AlInO3 (R32), +2.25% uniaxial strain along [0001] / LDA (remark: doubtful) / harmonic mean of the directional hole effective masses: 1.588 m_0
PbS8Sn3 (Cmmm) / GGA-PBE / heat of formation: -0.05 eV atom⁻¹
Nb2O9Rb3Ta (Cm) / GGA-PBEsol / heat of formation: -2.61 eV atom⁻¹
CuS3Ta (Pnma) / PBE0 (remark: doubtful: the step to a band edge, which was taken from another method's bands, may not hold here) / calculated band gap Eg: 1.83 eV; vs experimental value: optical gap 1.0 eV (roughly, at an unstated temperature, by diffuse reflectance, on a powder)
ScAlP2 (P3m1) / GGA-PBE / elastic Debye temperature θD: 319.5 K
AlInN2 (P3m1) / GGA-PBE / me*: 0.12 m_0
K4O5Sb2 (Amm2), -2.4% uniaxial strain along [001] / GGA-PBE (remark: doubtful) / strain energy: 1.632 meV atom⁻¹
NbO8TiV2 (Pm), +6.75% shear strain between [010] and [100] / r²SCAN / net magnetization: 0.24 Bohr magnetons per atom
W2Mo2S5Se3 (Pm), +1.2% uniaxial strain along [100] / PBE+D3(BJ) / me*: 0.63 m_0
W3Ti4MoSi8 (Pm) / LAK / calculated band gap Eg: 0.00 eV
N8Nb3V4Zr (R3m), at 10 GPa / LDA / average volume per atom: 9.2 Å3/atom
Au2Cu2In3Sn (Pmm2), +1% biaxial strain in the (010) plane / PET-OMat-S (machine-learned potential) / average volume per atom: 20.4 Å3/atom
CaO3Sn (Pm-3m), on the lattice of SrSnO3 / CHGNet 0.3.0 (machine-learned potential) / lowest optical phonon frequency at Γ (imaginary shown as negative): -214.3 1/cm
CFe3Ga (Pm-3m) / GGA-PBEsol / mass per unit volume: 8.046 g/cm3 / average nearest-neighbor distance: 2.014 Å / length of lattice vector a: 3.719 Å / mean distance between the gallium site and the 12 closest atoms: 2.630 Å
In2STe2, free-standing 2D crystal / GGA-PBE / average nearest-neighbor distance: 2.822 Å / vertical height h between the lowest and highest atoms: 6.874 Å / length of lattice vector a: 4.106 Å / average first-shell bond length around the In site: 2.869 Å
ZnSnN2 (R3m) / PET-OMAD-S+D3(BJ) (machine-learned potential) / average volume per atom: 13.2 Å3/atom
Mg2O5Zn3 (Imm2), -1% biaxial strain in the (001) plane / r²SCAN / average volume per atom: 11.8 Å3/atom
P3Sn (R-3m), +4.5% uniaxial strain along [0001] / GGA-PBEsol / electronic DOS in a window of about ±0.2 eV centered on the Fermi energy: 0.229 states/eV per atom / strain energy: 3.975 meV atom⁻¹ / σ_uniaxial (tensile > 0): 1.469 GPa
epsilon-FeSi (P213) / GGA-PBEsol / length of lattice vector a: 4.402 Å / mass per unit volume: 6.536 g/cm3 / average nearest-neighbor distance: 2.256 Å / shortest Fe–X distance (X any atom): 2.256 Å; vs experimental value: a = 4.49 Å (B20, powder, mechanically alloyed, formed alongside B2 Fe(Al,Si)), density 6.1 g/cm³ (300 K)
Al2O6PbSr (R32) / PBE0 / calculated band gap Eg: 1.57 eV
AlIn4P5 (R3m) / GGA-PBEsol / harmonic mean of the directional hole effective masses: 0.173 m_0
Ba3ZrTi2O9 (Cmm2), +0.8% biaxial strain in the (100) plane / rigid-ion Morse (force field) (remark: doubtful) / strain energy: 1.824 meV atom⁻¹ / half-trace of the in-plane stress tensor (compression negative): 2.685 GPa
AlAsGaSb (P3m1) / GGA-PBE (remark: without LO-TO splitting) / highest-frequency Γ mode without LO–TO splitting: 343 1/cm
CuMo (R-3m), on the lattice of NbCu / GGA-PBE / electronic DOS in a window of about ±0.2 eV centered on the Fermi energy: 0.836 states/eV per atom / average band velocity magnitude at EF: 5.201 10⁵ m/s